Task: estimate the HSE06 hybrid DFT result for Cd5HgSe6 [P31m].
Answer: calculated Eg 1.3 eV

Q: What does DFT (PBEsol) give for Zn7S3Te3Se [Cm]?
A: The calculated Eg is 0.7 eV.

Q: What does rMS-RPBEl give for laurionite-type HPbOI?
A: The calculated Eg is 3.1 eV.

Task: estimate the r2SCAN+rVV10 result for a two-dimensional structure of RhPoBr [C2/m] (1-layer).
Answer: calculated Eg 1.3 eV

Q: What does AM05 give for a (11-20) slab of Ga3Al2PSb4 [R3m] (4.2 Å thin film)?
A: The calculated Eg is 1.4 eV.

Q: What does LDA (VWN) give for a (010) slab of MgCdS2 [Pmc2_1] (21.1 Å thin film)?
A: The calculated Eg is 2.0 eV.

Task: estimate the HSE06 hybrid DFT result for the (110) surface of CaZn [Pm-3m] (5.1 Å film).
Answer: calculated Eg 0.0 eV

Task: estimate the r2SCAN meta-GGA result for V2Ga3 [P-1].
Answer: calculated Eg 0.0 eV

Q: What does HISS give for a (100) slab of CaMnIrGe2 [I-4m2] (8.0 Å thin film)?
A: The calculated Eg is 0.0 eV.

Q: What does DFT (PBEsol) give for In5Bi [R32]?
A: The calculated Eg is 0.0 eV.

Q: What does HSE06 hybrid DFT give for WMo3P6As2 [Cm]?
A: The calculated Eg is 0.0 eV.

Q: What does AM05 give for Na2Li2ZrS3O [Cm]?
A: The calculated Eg is 1.8 eV.

Task: estimate the HSE06 hybrid DFT result for a (110) slab of InGaAsSb [P222_1] (17.3 Å thin film).
Answer: calculated Eg 1.0 eV

Q: What does DFT (PBEsol) give for the (110) surface of KPbF2Br [Cmcm] (10.8 Å film)?
A: The calculated Eg is 3.9 eV.

Q: What does HSE12s give for a (10-10) slab of Sc4RhPt2Zn [R-3m] (5.3 Å thin film)?
A: The calculated Eg is 0.0 eV.

Q: What does HSE12 give for the (101) surface of Cs2SnBr4I2 [I4/mmm] (12.8 Å film)?
A: The calculated Eg is 2.5 eV.
In experiments on Cs2SnBr4I2 (alloy, Fm-3m), the optical gap is 1.63 eV (film, UV-vis-NIR absorption edge).

Q: What does sX-LDA give for a (110) slab of Rb2PdCl3I [Amm2] (10.3 Å thin film)?
A: The calculated Eg is 2.1 eV.

Q: What does mBEEF give for a thin (110)-oriented layer of TiRuRhZn (thickness: approx. 8 Å)?
A: The calculated Eg is 0.0 eV.

Task: estimate the mBEEF result for a (110) slab of AgCuAl3 [I4mm] (7.9 Å thin film).
Answer: calculated Eg 0.0 eV

Task: estimate the DFT (PBEsol) result for Ga4Se3S2 [C2/m].
Answer: calculated Eg 0.0 eV

Task: estimate the HSE12s result for Ga3Al2N2P3 [I-4m2].
Answer: calculated Eg 0.8 eV

Task: estimate the HSE06 hybrid DFT result for TaTiV3Cu [R3m].
Answer: calculated Eg 0.0 eV

Q: What does rev-vdW-DF2 give for MoPt2S5Te [Cm] (remark: doubtful: the gap is so narrow that the bands may be crossed or inverted)?
A: The calculated Eg is 0.1 eV.

Q: What does HSE06 hybrid DFT give for a (100) slab of RbAuS2 [Cmcm] (14.2 Å thin film)?
A: The calculated Eg is 1.5 eV.